Computed values

HSE run on LiK2PS4 (P-42m) finished: calculated band gap Eg = 3.9 eV
r²SCAN run on CrBiO3 (R3c) finished: calculated band gap Eg = 2.3 eV [measured: CrBiO3 (C2/c): band gap 2.7 eV (approximate value)]
HSE run on Pr2Br3Cl3 (P-6) (remark: 4f levels left out) finished: calculated band gap Eg = 4.9 eV
r²SCAN+U run on TiOF2 (Amm2) finished: calculated band gap Eg = 3.0 eV [measured: TiOF2 (cubic, Pm-3m): band gap 2.97 eV (powder, UV-Vis diffuse reflectance)]
HSE run on CuRbF4 (I4/mcm) finished: calculated band gap Eg = 3.4 eV
HSE run on Cd3KCs2P3 (P6_3/mcm) finished: calculated band gap Eg = 1.0 eV
HSE run on CsPS3 (Immm) finished: calculated band gap Eg = 3.0 eV
r²SCAN run on CrSbO4 (Cmmm) finished: calculated band gap Eg = 1.6 eV
HSE run on YRbTe2 (P6_3/mmc) finished: calculated band gap Eg = 2.1 eV
r²SCAN run on MoB2 (P63/mmc) finished: calculated band gap Eg = 0.0 eV [measured: MoB2 (phase not stated): band gap 0 eV (a metal, no gap)]
r²SCANh run on TiBeN2 (P2_1/c) finished: calculated band gap Eg = 2.6 eV
HSE run on HgLu2F8 (Cm) finished: calculated band gap Eg = 5.4 eV
r²SCAN+rVV10 run on K2Te2 (P-62m) finished: calculated band gap Eg = 0.5 eV
DD-r²SCANH with spin-orbit coupling run on LuSF (P4/nmm) finished: calculated band gap Eg = 2.8 eV
HSE run on Al2YLaO6 (R32) finished: calculated band gap Eg = 6.3 eV
r²SCAN run on NiFeAs (P4/nmm) finished: calculated band gap Eg = 0.0 eV